[DFT (LDA)] ScTaRu2 [Fm-3m], (110) surface, 6.7 Å film: calculated E_g = 0.00 eV
[HSE06@PBE] chalcopyrite MgSiAs2: calculated E_g = 1.75 eV [lab value: band gap = 1.83 eV]
[DFT (LDA)] Hf2ZrSe6 [C2/m] (remark: doubtful: the gap is so narrow that the bands may be crossed or inverted): calculated E_g = 0.12 eV
[DFT-PBE] tetragonal ordered Sr0.5Ca0.5TiO3 [No. 121]: calculated E_g = 2.23 eV
[HSE06@PBE] trigonal ordered Mg0.25Zn0.75O [No. 156]: calculated E_g = 3.09 eV [lab value: Mg0.25Zn0.75O (alloy, wurtzite, P63mc): band gap = 3.8 eV (film, 300 K, optical absorption)]
[revPBE] ε-Fe(10-10) surface, 12.8 Å film (remark: doubtful): calculated E_g = 0.00 eV [lab value: bulk Fe (Im-3m): band gap = 0 eV (a metal, no gap)]
[PBE0@PBE] monoclinic NbYO4(001) surface [No. 13], 7.9 Å film: calculated E_g = 6.33 eV [lab value: bulk NbYO4 (C2/c): band gap = 4.1 eV]
[r2SCAN+D3(BJ)] Ti2Te2P [R-3m], sheet, 1 layer: calculated E_g = 0.00 eV [lab value: bulk Ti2Te2P (rhombohedral tetradymite type, R-3m): band gap = 0 eV (metallic, no gap)]
[WC] tetragonal ordered Hf0.5Ti0.5O2(100) surface [No. 119], 5.9 Å film: calculated E_g = 2.52 eV [lab value: Hf0.5Ti0.5O2 (orthorhombic, Pbcn): optical gap = 3.42 eV (film, annealed, indirect allowed transition, XPS Hf:Ti 0.38:0.62, optical absorption)]
[r2SCAN+D4] monoclinic Ga2In4P3As3 [No. 8]: calculated E_g = 0.65 eV
[HSE06@PBE] rhombohedral NaNCO [No. 160]: calculated E_g = 5.95 eV
[HSE06@PBE] tetragonal ordered Sn0.25Si0.25Ge0.5(110) surface [No. 122], 10.3 Å film, hydrogen-capped: calculated E_g = 1.51 eV
[DFT-PBEsol] Ba2ZrPbO6 [P4/mmm]: calculated E_g = 0.58 eV
[DFT (LDA)] rhombohedral LiAgCl2(10-10) surface [No. 166], 7.5 Å film: calculated E_g = 2.11 eV
[DFT-HSE06] triclinic ordered Sn0.5Si0.5HfO4 [No. 2]: calculated E_g = 4.52 eV
[DFT-r2SCAN] tetragonal ZrO2(100) surface, 16.3 Å film: calculated E_g = 3.93 eV [lab value: bulk ZrO2 (tetragonal, P42/nmc): band gap = 5.8 eV]
[PBE0@PBE] trigonal HfBaS3(11-20) surface [No. 156], 8.9 Å film: calculated E_g = 3.47 eV
[DFT-PBEsol] tetragonal AuPt(110) surface [No. 123], 6.0 Å film: calculated E_g = 0.00 eV [lab value: bulk Au0.5Pt0.5 (alloy): band gap = 0 eV (metallic, no gap)]
[DFT (LDA)] monoclinic ordered Na0.5Li0.5TiO2(010) surface [No. 12], 5.8 Å film: calculated E_g = 0.00 eV
[HSE06@PBE] rhombohedral ZrSiC2 [No. 160]: calculated E_g = 1.81 eV
[DFT-PBEsol] hexagonal PbTaS2(11-20) surface [No. 194], 5.1 Å film: calculated E_g = 0.00 eV [lab value: bulk PbTaS2 (P63/mmc): band gap = 0 eV (a metal, no gap)]
[BLYP] tetragonal ordered SrHf0.5Zr0.5SO2 [No. 87]: calculated E_g = 2.67 eV
[HSE06@PBE] trigonal NaYOS [No. 156]: calculated E_g = 4.67 eV
[PBE+D3(BJ)] Bi5SbSeTe8 [Cm] (remark: doubtful: the gap is so narrow that the bands may be crossed or inverted): calculated E_g = 0.14 eV
[rSCAN] cubic Mg3As2 [No. 224]: calculated E_g = 1.18 eV [lab value: Mg3As2 (cubic, Ia-3): band gap = 2.6 eV]
[BLYP] monoclinic PbSiGe2 [No. 8]: calculated E_g = 0.00 eV
[PBE0@PBE] orthorhombic ordered Sb2S1.5Se1.5 [No. 31], nanosheet, 1 layer: calculated E_g = 2.32 eV [lab value: Sb2S1.5Se1.5 (alloy, Pnma): band gap = 1.33 eV (nanostructure, optical absorption)]
[DFT-HSE06] chalcopyrite SnZnAs2(110) surface, 4.1 Å film: calculated E_g = 1.56 eV [lab value: bulk SnZnAs2 (I-42d): band gap = 0.7 eV (polycrystal, thermal gap from Arrhenius slope of high-temperature conductivity)]
[DFT-HSE06] wurtzite CdS [No. 186]: calculated E_g = 2.30 eV [lab value: band gap = 2.42 eV (wurtzite, at Γ)]
[WC] InGa2Al2As5 [Cm]: calculated E_g = 0.54 eV
[GW (G0W0@PBE)] rhombohedral Al2GaScO6 [No. 146]: calculated E_g = 6.97 eV
[DFT-PBEsol] InN, (10-10)-oriented slab, about 12 Å thick, with Sc for the outermost In: calculated E_g = 0.71 eV